Simulation summary

Crystal & Symmetry & System & Method & Remark & Result & experimental value \\
\hline
barium lutetium iron oxide (BaLuFe4O7) & I-4 & - & optB88-vdW & - & magnetic moment 1.31 μB per atom & - \\
monoclinic Ag$_{7}$Au & C2/m & - & GFN1-xTB (tight binding) & - & lowest optical phonon at the zone centre (negative if imaginary) 45.53 cm⁻¹ & - \\
rhombohedral Pb$_{2}$Zn$_{2}$SSe$_{3}$ & R3m & lattice fixed to that of Pb$_{2}$Cd$_{2}$SSe$_{3}$ & HISS+SOC & - & theoretical band gap 1.26 eV & - \\
tetragonal CaCoAgSi$_{2}$ & I-4m2 & lattice fixed to that of CaCoCuSi$_{2}$ & DFT-r2SCAN & - & magnetic moment 0.26 μB per atom & - \\
monoclinic SrZn$_{2}$PbTe$_{4}$ & P2/m & - & SevenNet-l3i5 (machine-learned potential) & - & volume 30.9 Å³ per atom & - \\
La2Pd4GaAl3 & P-4m2 & -3.6% uniaxial strain along [001], other dimensions held & r²SCAN+SOC & doubtful & energy relative to the unstrained cell 10.94 meV/atom & - \\
triclinic Co$_{4}$Pd$_{5}$PtNi$_{2}$ & P1 & P1 ordering, 35% unlike pairs & r²SCAN+rVV10 & doubtful: it includes the strain energy of another functional's geometry & energy relative to the P1 order with 40% unlike pairs -2.045 meV/atom & - \\
orthorhombic TiAg$_{6}$Al$_{6}$ & Immm & - & EAM (force field) & - & lowest optical phonon at the zone centre (negative if imaginary) -43.87 cm⁻¹ & - \\
tetragonal Cs$_{2}$Sr$_{2}$AsSb & P4mm & - & PBEsol+D3(BJ)+U+SOC & doubtful & hole mass (harmonic mean over directions) 0.873 m_e & - \\
barium scandium ruthenium oxide (Ba2ScRuO6) & Fm-3m & - & MGGAC & not the ground state & largest spin moment on one atom 2.118 μB & ordered moment = 2.04 μB (for Ru, 3 K, neutron powder diffraction) \\
Na2PdBr6 & R-3 & - & DFT (LDA) & - & shear modulus (Hill average) 10.00 GPa; Young's modulus (Hill average) 26.89 GPa; elastic constant C11 43.27 GPa; elastic constant C12 21.22 GPa; elastic constant C13 23.82 GPa & - \\
orthorhombic BaFe$_{2}$Ga$_{5}$ & Immm & - & DFT-r2SCAN & - & magnetic moment 0.56 μB per atom & - \\
trigonal PbCdTe$_{2}$ & P3m1 & - & PET-MAD-S 1.6 (machine-learned potential) & - & volume 40.9 Å³ per atom & - \\
tetragonal SrAgTeF & P4/nmm & - & SevenNet-l3i5 (machine-learned potential) & - & volume 23.3 Å³ per atom & - \\
tetragonal CaIr$_{2}$Ga$_{2}$ & P4/mbm & - & SCAN & doubtful: it includes the strain energy of another functional's geometry & formation energy -0.57 eV per atom & - \\
triclinic ZnCd$_{4}$S$_{4}$Se & P1 & ε = -1.5% along [010], all other strain components zero & sX-LDA & - & theoretical band gap 1.77 eV & - \\